{"formula": "Ga2Pt3Sb2", "sg": "#12", "xc": "GGA-PBE", "volume [Å³/atom]": 20.4}
{"formula": "Ge3Sn", "sg": "#156", "case": "-2.4% uniaxial strain along [0001]", "xc": "GGA-PBEsol", "mean transverse strain [%]": 0.484}
{"formula": "clinopyroxene CaCoO6Si2", "case": "+2% uniaxial strain along [010]", "xc": "MACE-MPA-0 (machine-learned potential)", "energy relative to the unstrained cell [meV/atom]": 1.642, "uniaxial stress, positive in tension [GPa]": 2.283}
{"formula": "anti-CdCl2-type Cs2O", "sg": "#166", "experiment": "smallest direct gap = 2.2 eV (powder, 4.2 K, optical absorption)", "xc": "HSE06@PBE", "theoretical smallest direct gap [eV]": 2.949}
{"formula": "AuFeV6", "sg": "#200", "case": "+3.6% shear strain between [110] and [001]", "xc": "GGA-PBEsol", "theoretical band gap [eV]": 0.00}
{"formula": "S2Se2SiSn", "case": "2D sheet", "xc": "LDA", "remark": "doubtful: it includes the strain energy of another functional's geometry", "formation energy [eV/atom]": -0.38}
{"formula": "Ag3Sn2Zn3", "sg": "#6", "xc": "MACE-MPA-0 (machine-learned potential)", "volume [Å³/atom]": 19.6}
{"formula": "tetragonal rutile-type O2Sn", "experiment": "electron mass = 0.3 m_e (density-of-states)", "xc": "optB88-vdW", "mean electron effective mass [m_e]": 0.15}
{"formula": "BLiZn3", "sg": "#191", "case": "at 12 GPa", "xc": "r²SCAN", "remark": "doubtful", "density of states within about 0.2 eV of the Fermi level [states/eV per atom]": 0.206}
{"formula": "Sr2FeTeO6", "sg": "I4/m", "xc": "PET-OMat-S (machine-learned potential)", "volume [Å³/atom]": 13.1}
{"formula": "NbIr", "sg": "Pmma", "experiment": "NbIr (L1_0, P4/mmm): density = 15.2 g/cm³", "xc": "r²SCAN", "density [g/cm³]": 14.82, "mean distance to the nearest neighbour [Å]": 2.763, "lattice constant a [Å]": 4.610, "lattice constant b [Å]": 2.829, "lattice constant c [Å]": 4.898, "mean distance from the Ir site to its 12 nearest neighbours [Å]": 2.827}
{"formula": "NbW2MoS5Te3", "sg": "Pm", "xc": "r2SCAN+D3(BJ)", "volume [Å³/atom]": 21.0}
{"formula": "AlLa2O6Ru", "sg": "#87", "case": "+1.5% biaxial strain in the (001) plane, other dimensions held", "xc": "GGA-PBE", "net magnetic moment [μB/atom]": 0.10}
{"formula": "As4CsFe4K", "sg": "#65", "xc": "MACE-MPA-0 (machine-learned potential)", "volume [Å³/atom]": 21.0}
{"formula": "AuBaBi", "sg": "#194", "case": "on the lattice of BaAgBi", "xc": "MACE-MPA-0 (machine-learned potential)", "shear modulus (Hill average) [GPa]": 18.23, "Young's modulus (Hill average) [GPa]": 46.31, "elastic constant C11 [GPa]": 63.41, "elastic constant C12 [GPa]": 26.22, "elastic constant C13 [GPa]": 21.59, "elastic constant C33 [GPa]": 43.28}
{"formula": "Cd5OSe4", "sg": "#139", "xc": "MACE-MPA-0 (machine-learned potential)", "elastic constant C44 [GPa]": 22.77}
{"formula": "Al2LaO6Y", "sg": "#121", "case": "+0.5% uniaxial strain along [001]", "xc": "GGA-PBEsol", "energy relative to the unstrained cell [meV/atom]": 0.214, "uniaxial stress, positive in tension [GPa]": 1.485}
{"formula": "AuLi2Sn", "sg": "#216", "case": "-2.4% biaxial strain in the (111) plane", "experiment": "unstrained AuLi2Sn (F-43m): volume = 16.68 Å³/atom (diffraction)", "xc": "rev-vdW-DF2", "volume [Å³/atom]": 17.0}
{"formula": "2H-CSi", "case": "-2.25% uniaxial strain along [11-20]", "experiment": "unstrained CSi (P63mc): volume = 10.34 Å³/atom (diffraction)", "xc": "GFN1-xTB (tight binding)", "volume [Å³/atom]": 11.2}
{"formula": "C2NbSi", "sg": "#156", "case": "-0.8% biaxial strain in the (0001) plane", "xc": "PET-OMat-S (machine-learned potential)", "energy relative to the unstrained cell [meV/atom]": 1.838, "mean in-plane stress, positive in tension [GPa]": -2.880}
{"formula": "CO8Si2Sn", "sg": "#5", "case": "-0.75% biaxial strain in the (001) plane", "xc": "GGA-PBE", "remark": "doubtful", "hole mass (harmonic mean over directions) [m_e]": 3.567}
{"formula": "L12 Rh3Ta", "sg": "#221", "xc": "GGA-PBEsol", "elastic constant C44 [GPa]": 209.9, "Poisson's ratio (Hill average)": 0.258, "longitudinal speed of sound in a polycrystal [km/s]": 6.029, "transverse speed of sound in a polycrystal [km/s]": 3.445, "elastic Debye temperature [K]": 470.4}
{"formula": "CuPt", "sg": "#187", "xc": "GGA-PBE", "mean Fermi velocity [10⁵ m/s]": 7.284, "energy relative to the Cmmm structure [meV/atom]": -47.81}
{"formula": "InN3Sc2", "sg": "#12", "case": "C2/m order with 50% unlike pairs", "xc": "MACE-MPA-0 (machine-learned potential)", "volume [Å³/atom]": 11.9}
{"formula": "AlIn2GaAs2Bi2", "sg": "Pmm2", "xc": "GGA-PBEsol", "volume [Å³/atom]": 29.8}
{"formula": "AlB5N6", "sg": "#38", "xc": "r2SCAN+D3(BJ)", "remark": "doubtful", "mean electron effective mass [m_e]": 0.79}
{"formula": "Si", "sg": "Ia-3", "case": "at 4.5 GPa", "experiment": "Si (Ia-3) at ambient pressure: band gap = 0.03 eV (far-infrared transmission)", "xc": "SCC-DFTB (tight binding)", "theoretical band gap [eV]": 0.00}
{"formula": "Ir5Ni", "sg": "#187", "xc": "GGA-PBE", "volume [Å³/atom]": 14.1}
{"formula": "CdI2-type Se2Sn", "case": "-1% biaxial strain in the (0001) plane", "experiment": "unstrained Se2Sn (P-3m1): band gap = 1.03 eV", "xc": "GW (G₀W₀@LDA)", "theoretical band gap [eV]": 0.80}
{"formula": "HfTi3", "sg": "#123", "case": "+2.25% shear strain between [110] and [001]", "xc": "PET-OMAD-S (machine-learned potential)", "energy relative to the unstrained cell [meV/atom]": 1.260, "shear stress [GPa]": 1.020}
{"formula": "MgCd2PAs", "sg": "P3m1", "case": "+1.2% uniaxial strain along [11-20]", "xc": "MACE-MPA-0 (machine-learned potential)", "lowest optical phonon at the zone centre (negative if imaginary) [cm⁻¹]": 63.67}
{"formula": "MoPt2W", "sg": "#6", "case": "+4.5% uniaxial strain along [001], other dimensions held", "xc": "GGA-PBE", "density of states within about 0.2 eV of the Fermi level [states/eV per atom]": 0.816}